Simulation summary

Formula, Symmetry, System, Functional, Remark, Result, lab value
In4Te2SeS, P3m1, -, PBE+D3(BJ), -, bulk modulus 27 GPa, -
Fe2YLaO6, P-3m1, -, r2SCAN, not the ground state; doubtful: so small a gap may close between the k-points, calculated band gap 0.09 eV, -
ZnCdSe2, P3m1, -, PBEsol, -, volume 25.2 Å³ per atom, -
Bi2GdO4I, P4/mmm, -, PBEsol, -, largest spin moment on one atom 6.777 μB, -
In2BN3, Cmc21, -, PBEsol, -, hole mass (harmonic mean over directions) 0.790 m_e, -
Mo, Fm-3m, -, PBE, -, volume 16.1 Å³ per atom, Mo (Im-3m): volume 15.58 Å³/atom (diffraction)
Ge2SbGaTe5, P3m1, "P3m1 site ordering, fraction of unlike pairs = 10%", PBE, -, density of states within about 0.4 eV of the Fermi level 0.343 states/eV per atom, -
Na2H, P-3m1, -, PBEsol, -, volume 21.2 Å³ per atom, -